DFT results

At the r2SCAN+rVV10 level, the gallium iridium selenide GaIr3Se5 [#31] shows a formation energy from the elements of -0.4 eV/atom.
According to r2SCAN+U+rVV10, Mn2Ge5O12 [#2] has a net magnetization of 0.0 μB/atom.
At the GGA-PBE level, NdBi2O4Cl [#123] (remark: 4f moments left out) shows a net magnetization of 0.0 μB/atom.
At the r²SCAN level, Cr2VO4(AsO4) [#38] shows a density of 4.40 g cm⁻³, an energy above the convex hull of competing phases of 2 meV atom⁻¹ and an energy of cohesion of 5.24 eV/atom.
According to r2SCAN+U, the bismuth cobalt fluoride BiCoF6 [#13] has a net magnetization of 0.0 μB/atom.
According to HSE06, the cesium lutetium hafnium oxide CsLuHf2O6 [#63] has a calculated direct gap Eg^dir of 6.23 eV.
At the r2SCAN+rVV10 level, Bi2HfO4Se [P4/mmm] shows a calculated band-gap energy of 1.2 eV.
At the r²SCAN level, BaThO3 [Imma] shows a mean atomic volume of 18 Å3/atom. In experiments on BaThO3 (Pm-3m), the volume is 17.98 Å³/atom (diffraction).
According to r²SCAN, the manganese gallium nitride Mn3GaN [#123] has a density of 6.73 g cm⁻³, an energy above the convex hull of competing phases of 21 meV atom⁻¹, an energy of cohesion of 3.85 eV/atom and a density of states at the Fermi level of 0.30 per eV per atom.
At the r²SCAN level, the rubidium sodium thallium oxide Rb4NaTlO4 [#18] shows a net magnetization of 0.0 μB/atom.
According to GGA-PBE, intermetallic PrRhIn [#189] (nonmagnetic calculation) has a density of 8.57 g cm⁻³ and a density of states at the Fermi level of 0.80 per eV per atom.
According to HSE06, Au3TaS4 [R3] has a calculated band-gap energy of 1.1 eV.